Calculated properties

r²SCAN+rVV10 run on NbVTe2Cl6O2F8 in #8 finished: volume = 18.9 Å³/atom
r²SCAN+rVV10 run on SrCu2Se6 in #58 finished: density = 5.49 g/cm³, energy above competing phases = 85 meV/atom, cohesive energy = 3.48 eV/atom, states at Fermi level = 0.36 per eV per atom
DD-r²SCANH with spin-orbit coupling run on BeCdSn2P4 in I-4 finished: computed band gap = 1.59 eV
r²SCAN's bands fitted to HSE06's (with spin-orbit coupling) run on Cu2ZnIn2S5 in Cm finished: band gap of the bands used, in HSE06 with spin-orbit coupling = 1.20 eV
DFT (r2SCAN) run on Zr2Nb2MoN6 in Cmcm finished: computed band gap = 0.13 eV
DFT (r2SCAN) run on LiAl2NbN4 in #31 finished: bulk modulus = 140 GPa
r²SCANh run on copper tantalum telluride in #111 finished: computed least direct gap = 1.37 eV, density = 6.66 g/cm³, energy above competing phases = 76 meV/atom
Boltzmann equation in r²SCAN+rVV10 run on CsAg3Hg2SnAs4Te2Se10 in #5 finished: share of the lattice thermal conductivity that is tunnelling between modes at 300 K by the Boltzmann equation in r2SCAN = 60.00 %, ratio of the best direction's lattice thermal conductivity to the worst's at 300 K by the Boltzmann equation in r2SCAN = 1.25, lattice thermal conductivity in its worst direction at 300 K by the Boltzmann equation in r2SCAN = 0.20 W/(m K), mean width of the phonons, as a share of their frequency, at 300 K by the Boltzmann equation in r2SCAN = 6.40 %, mean lattice thermal conductivity in r2SCAN with dispersion forces at 300 K = 0.22 W/(m K)
Boltzmann equation in r²SCAN+rVV10 run on MgHfSe2 in #194, temperature: 300 finished: mean lattice thermal conductivity in r2SCAN with dispersion forces at 300 K = 10.0 W/(m K), lattice thermal conductivity in its worst direction at 300 K by the Boltzmann equation in r2SCAN = 9.75 W/(m K), ratio of the best direction's lattice thermal conductivity to the worst's at 300 K by the Boltzmann equation in r2SCAN = 1.08, mean width of the phonons, as a share of their frequency, at 300 K by the Boltzmann equation in r2SCAN = 0.81 %, share of the lattice thermal conductivity that is tunnelling between modes at 300 K by the Boltzmann equation in r2SCAN = 1.69 %
DFT (r2SCAN) run on SmNiO3 in R-3c finished: shear modulus = 86 GPa, Young's modulus = 227 GPa
DFT (r2SCAN) run on LiYMg8 in #156 finished: density = 2.03 g/cm³, energy above competing phases = 92 meV/atom, cohesive energy = 1.90 eV/atom, states at Fermi level = 0.42 per eV per atom
r²SCAN+rVV10 run on ordered MgSe0.5S0.5 in #166 finished: density = 3.50 g/cm³, energy above competing phases = 34 meV/atom, cohesive energy = 3.90 eV/atom
DFT (r2SCAN) run on FeAu7 in #225 finished: density = 17.36 g/cm³, energy above competing phases = 76 meV/atom, cohesive energy = 3.50 eV/atom, states at Fermi level = 0.38 per eV per atom
DFT (r2SCAN) run on La3RhO in #62 finished: density = 7.39 g/cm³, energy above competing phases = 28 meV/atom, cohesive energy = 5.60 eV/atom, states at Fermi level = 0.69 per eV per atom
r²SCAN+rVV10 run on Hf3Sn5S12 in #6 finished: bulk modulus = 32 GPa
hybrid DFT (HSE06) run on ZnBeMn2Ga4Mo3O16 in P3m1 finished: formation energy = -1.99 eV/atom
r²SCAN+rVV10 run on NaSc2HfO2N2 in #166 finished: volume = 11.5 Å³/atom
r²SCAN+rVV10 run on Ag2Te17 in #5 finished: formation energy = 0.00 eV/atom
hybrid DFT (HSE06) run on RbTe2O6 in P63mc finished: computed band gap = 2.87 eV
DFT (r2SCAN) run on AuGeP in #160 finished: volume = 21.8 Å³/atom
hybrid DFT (HSE06) run on La13Bi11O24Se12 in #38 finished: computed band gap with spin-orbit coupling = 2.54 eV
r²SCAN0 run on Rb4Re2O9 in #5, nonmagnetic calculation finished: volume = 18.4 Å³/atom
DFT (r2SCAN) run on PaCoC2 in #129 finished: bulk modulus = 258 GPa
DFT (r2SCAN) run on Tl4Pb2Bi in #71 finished: shear modulus = 8 GPa, Young's modulus = 22 GPa
DFT (r2SCAN) run on K3BaSi8 in #191 finished: volume = 24.9 Å³/atom
r²SCAN+U run on Ni7O8 in #225 finished: density = 6.27 g/cm³, energy above competing phases = -15 meV/atom
DFT (r2SCAN) run on Tc3O8 in #51 finished: density = 5.24 g/cm³, energy above competing phases = 13 meV/atom, cohesive energy = 5.28 eV/atom, states at Fermi level = 0.20 per eV per atom
r²SCAN+rVV10 run on CsSn2I5 in C2/m finished: magnetic moment = 0.00 μB/atom
r²SCAN+rVV10, for the best-conducting or the mean polarisation run on Cu3Se4 in Amm2 (remark: above a zero of ε1 at 1.56 eV that is too damped to count) finished: energy of the lowest plasmon for the best-conducting or the mean polarisation = 18.59 eV
DFT (r2SCAN) run on FeAl in P4/mmm finished: formation energy = -0.20 eV/atom [observed: FeAl (Pm-3m): formation enthalpy -50 kJ/mol (thermochemical measurement)]
DFT (r2SCAN) run on Li6La3Bi3Te4O24 in I4132, temperature: 300 finished: lattice thermal conductivity along c at 300 K by the Boltzmann equation in r2SCAN = 0.93 W/(m K)
Boltzmann transport at a constant relaxation time (r²SCAN's bands fitted to HSE06's, with spin-orbit coupling) run on yttrium monoantimonide in #187 finished: Seebeck coefficient with 10²⁰ holes per cm³ at 600 K from the bands alone = 54 μV/K, ratio of the best axis's peak power factor with electrons at 600 K to the worst axis's at that doping = 1.9, complexity factor with 10²⁰ electrons per cm³ at 600 K = 10.4, complexity factor with 10²⁰ holes per cm³ at 600 K = 4.8